Calculated properties

We ran PBE+U on Na2Y2Mn3O10 [I4/mmm, tetragonal] and found that its lattice constant a is 3.739 Å and its lattice constant c is 27.93 Å.

We ran GGA-PBEsol on Pb4Se3Te [C2/m, monoclinic] (under biaxial strain of +1.5% in the (100) plane) and found that its lattice constant a is 14.29 Å, its lattice constant b is 4.441 Å, its lattice constant c is 7.683 Å, its density is 8.259 g/cm³, its mean distance to the nearest neighbour is 3.086 Å and its shortest distance from Se to its first shell of neighbours is 3.068 Å.

We ran GGA-PBEsol on Sc3InN4 [P4/mmm] and found that its lattice constant a is 3.187 Å, its lattice constant c is 9.077 Å, its density is 5.506 g/cm³ and its mean distance to the nearest neighbour is 2.221 Å.

We ran GGA-PBEsol on GeSi5 [C2/m] (-1% uniaxial strain along [001]) and found that its lattice constant a is 6.689 Å, its lattice constant b is 11.59 Å, its lattice constant c is 6.311 Å, its density is 2.893 g/cm³, its mean distance to the nearest neighbour is 2.354 Å and its shortest distance from Ge to its first shell of neighbours is 2.390 Å.

We ran PBE+U on PrMn4Cu3O12 [Im-3, cubic] and found that its lattice constant a is 7.468 Å.

We ran GGA-PBEsol on Sr2MnCoO6 [P4/mmm, tetragonal] (-3% [110] uniaxial strain) and found that its lattice constant a is 5.328 Å, its lattice constant c is 3.765 Å, its density is 5.988 g/cm³, its mean distance to the nearest neighbour is 2.022 Å, its shortest distance from Co to its first shell of neighbours is 1.848 Å and its longest distance from Co to its first shell of neighbours is 1.943 Å.

When Nb2AsP [Imm2, orthorhombic] (-0.5% [100] uniaxial strain) is calculated with GGA-PBE, the lattice constant a is 3.368 Å, the lattice constant b is 3.439 Å, the lattice constant c is 11.62 Å, the density is 7.199 g/cm³, the mean distance to the nearest neighbour is 2.564 Å and the shortest distance from As to its first shell of neighbours is 2.612 Å.

In the lab, MoTe2 (1T' monoclinic, P21/m) shows a = 6.339, b = 3.466, c = 13.844 Å (X-ray diffraction, on the paper's own axes). In the lab, unstrained MoTe2 (β, monoclinic, P21/m) shows a density of 7.67 g/cm³. When monoclinic molybdenum ditelluride (+0.5% [010] uniaxial strain) is calculated with r²SCAN+D3(BJ), the lattice constant a is 6.320 Å, the lattice constant b is 3.512 Å, the lattice constant c is 13.92 Å, the density is 7.561 g/cm³, the mean distance to the nearest neighbour is 2.735 Å and the shortest distance from Te to its first shell of neighbours is 2.698 Å.

When an atomically thin sheet of WMoSe3Te (uniaxial strain of -0.75% in the sheet plane, transverse to the shortest primitive vector) is calculated with GGA-PBE, the lattice constant a is 3.378 Å, the lattice constant b is 5.794 Å, the mean distance to the nearest neighbour is 2.570 Å, the height between the outermost atoms is 3.565 Å, the shortest distance from Te to its first shell of neighbours is 2.716 Å and the longest distance from Te to its first shell of neighbours is 2.722 Å.

We ran r²SCAN on SnHgSeTe [Pmm2, orthorhombic] (-1% [001] uniaxial strain) and found that its lattice constant a is 4.443 Å, its lattice constant b is 5.778 Å, its lattice constant c is 4.515 Å, its density is 7.534 g/cm³, its mean distance to the nearest neighbour is 2.843 Å and its shortest distance from Sn to its first shell of neighbours is 2.889 Å.

We ran GGA-PBE on Ni3Ga2Sn2 [Cm, monoclinic] (+1% [100] uniaxial strain) and found that its lattice constant a is 11.99 Å, its lattice constant b is 3.967 Å, its lattice constant c is 5.070 Å, its density is 7.912 g/cm³, its mean distance to the nearest neighbour is 2.512 Å and its shortest distance from Ni to its first shell of neighbours is 2.468 Å.

We ran GGA-PBEsol on Hf4AlSiC2 [Pm, monoclinic] (at a pressure of 20 GPa) and found that its lattice constant a is 4.858 Å, its lattice constant b is 3.143 Å, its lattice constant c is 7.372 Å, its density is 11.83 g/cm³, its mean distance to the nearest neighbour is 2.232 Å and its mean distance from the Hf site to its first shell of neighbours is 2.262 Å.

We ran GGA-PBE on AlBN2 [Cm, monoclinic] and found that its lattice constant a is 11.40 Å, its lattice constant b is 2.676 Å, its lattice constant c is 4.902 Å, its density is 3.090 g/cm³, its mean distance to the nearest neighbour is 1.592 Å and its β of the conventional cell is 108.9 °.

When LiCaCu4 [Cmmm] is calculated with GGA-PBE, the lattice constant a is 5.035 Å, the lattice constant b is 9.250 Å, the lattice constant c is 4.174 Å, the density is 5.145 g/cm³, the mean distance to the nearest neighbour is 2.600 Å and the shortest distance from Cu to its first shell of neighbours is 2.512 Å.

When ZnS (P63mc) is measured, a = 3.82, c = 50.08 Å (16-layer polytype, diffraction). When ZnS (hexagonal, P63mc) is measured, the density is 3980 kg/m³, or 3.98 g/cm³ (298 K). When zinc sulphide [P63mc, hexagonal] (initial symmetry P63mc, configuration 1) is calculated with r²SCAN, the lattice constant a is 3.810 Å, the lattice constant c is 49.78 Å, the density is 4.138 g/cm³, the mean distance to the nearest neighbour is 2.333 Å and the shortest distance from Zn to another atom is 2.332 Å.

When ZnScAlO4 [R3m, rhombohedral] (at a pressure of 4 GPa) is calculated with GGA-PBEsol, the lattice constant a is 3.196 Å, the lattice constant c is 25.11 Å, the density is 4.517 g/cm³, the mean distance to the nearest neighbour is 1.912 Å and the mean distance from the Zn site to its 4 nearest neighbours is 1.956 Å.

We ran LDA on Sr2TiMnO6 [Fm-3m] (remark: not the ground state) and found that its lattice constant a is 7.592 Å, its density is 5.678 g/cm³ and its mean distance to the nearest neighbour is 2.037 Å.

When CdHgO2 [P4/mmm] is calculated with GGA-PBE, the lattice constant a is 3.443 Å, the lattice constant c is 4.850 Å, the density is 9.964 g/cm³, the mean distance to the nearest neighbour is 2.425 Å, the shortest distance from Cd to its first shell of neighbours is 2.425 Å and the longest distance from Cd to its first shell of neighbours is 2.435 Å.

We ran GGA-PBE on LiAuO2 [C2/c, monoclinic] and found that its lattice constant a is 10.94 Å, its lattice constant b is 4.093 Å, its lattice constant c is 5.370 Å, its density is 7.176 g/cm³, its mean distance to the nearest neighbour is 2.003 Å and its β of the conventional cell is 114.8 °.

We ran LDA on Mg2CdHg2Te5 [I-4m2] (+3% biaxial strain in the (110) plane) and found that its lattice constant a is 4.536 Å, its lattice constant c is 32.73 Å, its density is 5.933 g/cm³, its mean distance to the nearest neighbour is 2.792 Å, its shortest distance from Hg to its first shell of neighbours is 2.808 Å and its longest distance from Hg to its first shell of neighbours is 2.812 Å.

We ran GGA-PBEsol on In2GaP3 [Imm2, orthorhombic] and found that its lattice constant a is 4.043 Å, its lattice constant b is 12.15 Å, its lattice constant c is 5.744 Å, its density is 4.618 g/cm³, its mean distance to the nearest neighbour is 2.420 Å and its shortest distance from P to its first shell of neighbours is 2.355 Å.

We ran rev-vdW-DF2 on Pb2SnI6 [P3m1, trigonal] (under biaxial strain of +4.5% in the (0001) plane) and found that its lattice constant a is 4.742 Å, its lattice constant c is 20.17 Å, its density is 5.473 g/cm³, its mean distance to the nearest neighbour is 3.265 Å, its shortest distance from Sn to its first shell of neighbours is 3.243 Å and its longest distance from Sn to its first shell of neighbours is 3.243 Å.

We ran GGA-PBEsol on Ti5CN4 [C2/m] (-2% biaxial strain in the (001) plane) and found that its lattice constant a is 9.711 Å, its lattice constant b is 2.926 Å, its lattice constant c is 7.362 Å, its density is 5.583 g/cm³, its mean distance to the nearest neighbour is 2.075 Å and its shortest distance from Ti to its first shell of neighbours is 2.073 Å.

When Sr2TiNbO6 [P4/mmm, tetragonal] is calculated with GGA-PBE, the lattice constant a is 4.007 Å, the lattice constant c is 8.004 Å, the density is 5.324 g/cm³ and the mean distance to the nearest neighbour is 2.147 Å.

When YPbPS [P4/mmm, tetragonal] (under biaxial strain of +2.4% in the (001) plane) is calculated with GGA-PBE, the lattice constant a is 4.204 Å, the lattice constant c is 5.798 Å, the density is 5.819 g/cm³, the mean distance to the nearest neighbour is 2.899 Å, the shortest distance from S to its first shell of neighbours is 2.899 Å and the longest distance from S to its first shell of neighbours is 2.973 Å.

We ran GGA-PBE on Fe2PtPd [P4/mmm] (spins ferromagnetic) and found that its lattice constant a is 2.719 Å, its lattice constant c is 7.529 Å, its density is 12.33 g/cm³ and its mean distance to the nearest neighbour is 2.690 Å.

Experiment gives unstrained Si (Si(IV), hexagonal hP4, P63/mmc) a = 3.8, c = 6.28 Å (293 K, metastable phase). Experiment gives unstrained Si (diamond type, Fd-3m) a density of 2.33 g/cm³. When 2H-silicon (under biaxial strain of +1.2% in the (0001) plane) is calculated with GGA-PBEsol, the lattice constant a is 3.872 Å, the lattice constant c is 6.300 Å, the density is 2.280 g/cm³, the mean distance to the nearest neighbour is 2.368 Å, the shortest distance from Si to its first shell of neighbours is 2.368 Å and the longest distance from Si to its first shell of neighbours is 2.370 Å.

As measured, SiBr3 (C2/m) has a = 6.633, b = 11.438, c = 7.507 Å (single crystal, 173 K, single-crystal X-ray diffraction, on the paper's own axes). When SiBr3 [C2/m] is calculated with r²SCAN+D3(BJ), the lattice constant a is 6.611 Å, the lattice constant b is 11.43 Å, the lattice constant c is 7.471 Å, the density is 3.315 g/cm³, the mean distance to the nearest neighbour is 2.202 Å and the β of the conventional cell is 108.0 °.

We ran GGA-PBE on Cs2Pb2Cl3I3 [Pmmm, orthorhombic] and found that its lattice constant a is 5.699 Å, its lattice constant b is 6.174 Å, its lattice constant c is 12.88 Å, its density is 4.278 g/cm³ and its mean distance to the nearest neighbour is 3.213 Å.

As measured, Pd2Si (P-62m) has a density of 9.59 g/cm³. We ran GGA-PBE on palladium silicide [Fm-3m, cubic] and found that its lattice constant a is 5.730 Å, its density is 8.505 g/cm³ and its mean distance to the nearest neighbour is 2.481 Å.

We ran GGA-PBEsol on WRuO4 [Cmmm, orthorhombic] (under biaxial strain of -1% in the (010) plane) and found that its lattice constant a is 6.690 Å, its lattice constant b is 6.858 Å, its lattice constant c is 2.751 Å, its density is 9.181 g/cm³, its mean distance to the nearest neighbour is 1.947 Å and its shortest distance from Ru to its first shell of neighbours is 1.989 Å.

We ran PBE+D3(BJ) on W2O3S3 [Cmm2, orthorhombic] (+0.5% [010] uniaxial strain) and found that its lattice constant a is 7.202 Å, its lattice constant b is 9.128 Å, its lattice constant c is 5.421 Å, its density is 4.770 g/cm³, its mean distance to the nearest neighbour is 1.987 Å and its shortest distance from W to its first shell of neighbours is 1.710 Å.